With DFT-HSE06, we obtain for the magnesium beryllium fluoride MgBe2F6 [C2] a calculated least direct gap of 9.68 eV, a density of 2.08 g/cm³ and an energy above competing phases of 39 meV/atom.

Calculations on ordered CuIn0.75Ga1.25(101) [P4/mbm] with DFT-PBEsol yield a surface energy of 0.53 J/m2.

With r²SCAN+rVV10, we obtain for the barium bismuth indium sulfide Ba2BiInS5 [Pnma] a shear modulus of 19 GPa and a Young's modulus of 48 GPa.

Calculations on the calcium beryllium aluminum silicide Ca2BeAl2Si3 [P3m1] with DFT-r2SCAN yield a density of 2.32 g/cm³, an energy above competing phases of 39 meV/atom, a cohesive energy of 3.99 eV/atom and a states at Fermi level of 0.12 per eV per atom.

Calculations on Cs2MgGeTe2Se2 [P-421m] with HSEsol yield a calculated least direct gap of 2.15 eV, a calculated band gap with spin-orbit coupling of 1.90 eV, a density of 4.71 g/cm³ and an energy above competing phases of 48 meV/atom.

Calculations on FeSbSe [P21/c] with r²SCAN+rVV10 yield a net magnetic moment of 0.00 μB/atom.

Calculations on the copper zinc indium selenide CuZn2InSe4 [I-42m] with DFT-HSE06 yield a calculated least direct gap of 1.44 eV, a calculated band gap with spin-orbit coupling of 1.34 eV, a density of 5.40 g/cm³ and an energy above competing phases of 4 meV/atom.

Calculations on V3(BO3)2 [R-3] with DFT-HSE06 yield a calculated band gap of 3.89 eV.

With DFT-r2SCAN, we obtain for SrBe2BO4F [P31c] a net magnetic moment of 0.00 μB/atom.

With r²SCAN+rVV10, we obtain for Ba2WO3F4 [Cc] a net magnetic moment of 0.00 μB/atom.

Calculations on the (111) facet of cobalt tantalum germanide Co2TaGe [I4/mmm] with DFT-r2SCAN yield a surface energy of 2.09 J/m2.

Calculations on the magnesium nickel rhodium silicide Mg6Ni13Rh3Si7 [R3m] with DFT-r2SCAN yield a calculated band gap of 0.00 eV.

With r²SCAN+rVV10, we obtain for the (103) facet of barium oxide Ba2O [P4/nmm] a work function of 2.20 eV.

Calculations on CdCO3 [Cmcm] with DFT-r2SCAN yield a formation energy of -1.46 eV/atom. Measurements on CdCO3 (hexagonal, R-3c) find a formation enthalpy of -751.9 kJ/mol (298 K).

With HSE06, as a correction to r²SCAN+U+rVV10, we obtain for the (001) surface of LiCa2Mg12Ni4AlO20 [P-1] an ionisation energy by HSE06 of 4.75 eV and an electron affinity by HSE06 of -0.20 eV.

With DFT-HSE06, we obtain for Zn3(BO3)2 [P-1] a calculated band gap of 4.73 eV.

Calculations on GeNb2Mo2S8 [Imm2] with r²SCAN+rVV10 yield a bulk modulus of 91 GPa.

With r²SCAN+rVV10, we obtain for SrTi4Zn [P-3m1] (no spin) a formation energy of -0.02 eV/atom.

With r²SCAN+rVV10, we obtain for Ca7Cd4Sb4Te5 [P-3m1] an energy above competing phases of 16 meV/atom.

With r²SCAN+rVV10, we obtain for alpha-GaGeTe a volume of 27.7 Å³/atom.

With DFT-r2SCAN, we obtain for the (0001) facet of thorium zirconium oxide Th2ZrO6 [P-3m1] an ionization energy of 5.97 eV.

Calculations on MgGeV2O8 [C2/m] (compare: mixture) with DFT (LDA) yield a calculated band gap in LDA of 2.99 eV.

Calculations on Si2ON2 [Imm2] with DFT-r2SCAN yield a volume of 12.0 Å³/atom. In the lab, Si2ON2 (Cmc21) shows a volume of 11.82 Å³/atom (diffraction).

Calculations on Zr36Al17SiC18 [P-6m2] with DFT-r2SCAN yield a volume of 17.3 Å³/atom.